RuCu in P-6m2, no. 187 by PET-OMAD-S (machine-learned potential) -> Voigt–Reuss–Hill shear modulus 72.18 GPa, modulus of elasticity (Hill average) 195.7 GPa, elastic constant C11 342.2 GPa, elastic constant C12 235.5 GPa, elastic constant C13 134.0 GPa, elastic constant C33 355.9 GPa
thallium gallium diselenide (TlGaSe₂) in I4/mcm, no. 140 by DFT (PBEsol) -> formation energy per atom -0.5 eV per atom
galena (PbS) in Fm-3m, at 1 GPa by DFT (PBEsol) -> lattice parameter along the a axis 5.867 Å, crystallographic density D_x 7.868 g/cm³, average nearest-neighbour interatomic distance 2.934 Å, minimum first-shell coordination distance d_min of S 2.934 Å, longest S bond length in the first coordination shell 2.934 Å, relative volume variation -1.547 % [measured: PbS (cubic, Fm-3m) at ambient pressure: density = 7.5 g/cm³; PbS (rock salt, Fm-3m) at ambient pressure: a = 5.97 Å (298 K)]
TiW₂ in I4/mmm, no. 139 by DFT (PBEsol) -> DOS within ~0.2 eV of E_F 0.937 states/eV per atom, average Fermi velocity 4.466 10⁵ m/s, direction-averaged ω_p 6.429 eV, unscreened plasma energy in the basal plane 7.150 eV, c-axis Drude plasma frequency 4.666 eV, ρ × λ (directional average) 6.601 10⁻¹⁶ Ω m²
In2GaN3 in P-3m1, +3% biaxial strain in the (0001) plane by DFT (PBEsol) (remark: doubtful: the gap is so narrow that the bands may be crossed or inverted) -> calculated minimum direct energy gap 0.414 eV
rock-salt thallium chloride in Fm-3m, no. 225 by DFT-LDA -> VRH Poisson's ratio 0.370 [measured: TlCl (CsCl type, Pm-3m): Poisson's ratio = 0.33 (300 K, Hill average from single-crystal constants, ultrasonic pulse)]
cristobalite-type boron arsenate by PET-OMat-S (machine-learned potential) -> average volume per atom 12 Å³ per atom [measured: volume = 11.26 Å³/atom (diffraction)]
ZnSiN2 in R3m, +0.75% biaxial strain in the (0001) plane by SevenNet-l3i5+D3(BJ) (machine-learned potential) -> energy relative to the unstrained structure 1.493 meV per atom, mean in-plane stress σ_∥ (positive = tensile) 3.020 GPa
tetragonal PbTiO3 in P4mm, at 5 GPa by DFT (PBEsol) (remark: without LO-TO splitting) -> highest phonon wavenumber at q = 0 (without LO–TO splitting) 605 1/cm [measured: PbTiO3 (tetragonal perovskite, P4mm) at ambient pressure: highest zone-centre phonon = 626.8 cm⁻¹ (ceramic, 300 K, unpolarised Raman)]
Nb in Im-3m by DFT-LDA -> bulk modulus K 190 GPa [measured: bulk modulus = 170.3 GPa (bcc)]
Na in Im-3m by LDA (VWN) -> DOS within ~0.2 eV of E_F 0.457 states/eV per atom, average Fermi velocity 10.71 10⁵ m/s, direction-averaged ω_p 6.040 eV, ρ × λ (directional average) 14.00 10⁻¹⁶ Ω m² [measured: plasma energy = 5.91 eV (from optical plasma edge, core polarisation neglected)]
Zn₄TeSe₃ in P-43m, no. 215 by PET-OMAD-S (machine-learned potential) -> formation energy per atom -0.6 eV per atom
TaMo₃ in Cmmm, no. 65 by DFT (PBEsol) -> DOS within ~0.2 eV of E_F 0.467 states/eV per atom, average Fermi velocity 7.157 10⁵ m/s, direction-averaged ω_p 7.204 eV, ρ × λ (directional average) 8.382 10⁻¹⁶ Ω m²
β1-NiZn in P4/mmm, no. 123 by AM05 -> average volume per atom 11 Å³ per atom [measured: volume = 12.19 Å³/atom (diffraction)]
Cd₂ZnS₃ in I-4m2, no. 119 by DFT (PBE) (remark: without LO-TO splitting) -> highest phonon wavenumber at q = 0 (without LO–TO splitting) 292 1/cm
PdCd in P4/mmm by DFT (r2SCAN) -> average volume per atom 17 Å³ per atom [measured: volume = 16.64 Å³/atom (diffraction)]
face-centered cubic platinum by optB88-vdW -> DOS within ~0.4 eV of E_F 1.478 states/eV per atom
rock-salt calcium sulfide, -0.8% equibiaxial strain in (111) by DFT (PBE) -> calculated minimum direct energy gap 3.065 eV [measured: unstrained CaS (Fm-3m): smallest direct gap = 5.3 eV]
Zn₂SSe in P3m1, no. 156 by Stillinger-Weber (force field) (remark: without LO-TO splitting) -> highest phonon wavenumber at q = 0 (without LO–TO splitting) 445 1/cm
KLiTe in P4/nmm, no. 129, uniaxial strain ε = -1% along [001] by DFT (PBEsol) -> lowest zone-centre optic mode frequency (negative when imaginary) 68.96 1/cm, average κ_L at 300 K 2.391 W/(m·K), lattice thermal conductivity κ_⊥ (normal to c) at 300 K 2.873 W/(m·K), κ_L,c(300 K) 1.427 W/(m·K), mean phonon thermal conductivity κ_ph at 300 K, excluding phonon-isotope scattering 2.490 W/(m·K)
NaHg2 in P6/mmm by DFT (PBEsol) -> average volume per atom 23 Å³ per atom [measured: volume = 23.58 Å³/atom (diffraction)]
Ge3Sn in P-4m2 by PET-OMAD-S (machine-learned potential) -> Voigt–Reuss–Hill shear modulus 28.57 GPa, modulus of elasticity (Hill average) 73.05 GPa, elastic constant C11 97.79 GPa, elastic constant C12 25.17 GPa, elastic constant C13 41.74 GPa, elastic constant C33 81.64 GPa
rock-salt strontium selenide in Fm-3m, no. 225, uniaxial strain ε = -0.75% along [001] by MS2 -> direction-averaged hole mass m_h (harmonic mean) 0.482 m_0, energy relative to the unstrained structure 0.748 meV per atom, uniaxial normal stress (compression negative) -0.788 GPa
Y2C in R-3m, +1.5% uniaxial strain along [0001] by DFT (r2SCAN) (remark: doubtful) -> c-axis Drude plasma frequency 1.407 eV
VZn₃ in Pm-3m, no. 221 by DFT-LDA -> average volume per atom 13 Å³ per atom [measured: volume = 14.24 Å³/atom (diffraction)]
Ti₂NbTaN₄ in Cmmm, no. 65 by DFT (PBE) (remark: doubtful: it includes the strain energy of another functional's geometry) -> formation energy per atom -1.4 eV per atom
Al₂AsSb in P-4m2, no. 115, +2% equibiaxial strain in (001) by PBEsol+SOC -> energy relative to the unstrained structure 5.602 meV per atom, mean in-plane stress σ_∥ (positive = tensile) 1.713 GPa
TaNbAl6 in Cmmm by PET-OMAD-S (machine-learned potential) -> bulk modulus K 121 GPa
In₂BP₃ in I-4m2, no. 119 by DFT (r2SCAN) -> calculated VBM–CBM gap 0.6 eV
Li2CN2 in I4/mmm, +2% uniaxial strain along [001] by DFT (PBE) -> direction-averaged hole mass m_h (harmonic mean) 1.173 m_0, energy relative to the unstrained structure 1.425 meV per atom, uniaxial normal stress (compression negative) 1.987 GPa
LiC in Immm, at 8 GPa by PBE+D3 -> average volume per atom 10 Å³ per atom [measured: LiC (Immm) at ambient pressure: volume = 11.99 Å³/atom (diffraction)]
lithium zinc nitride (LiZnN) in F-43m, no. 216, -1.5% equibiaxial strain in (111) by DFT-LDA -> average volume per atom 9 Å³ per atom [measured: unstrained LiZnN (F-43m): volume = 9.67 Å³/atom (diffraction)]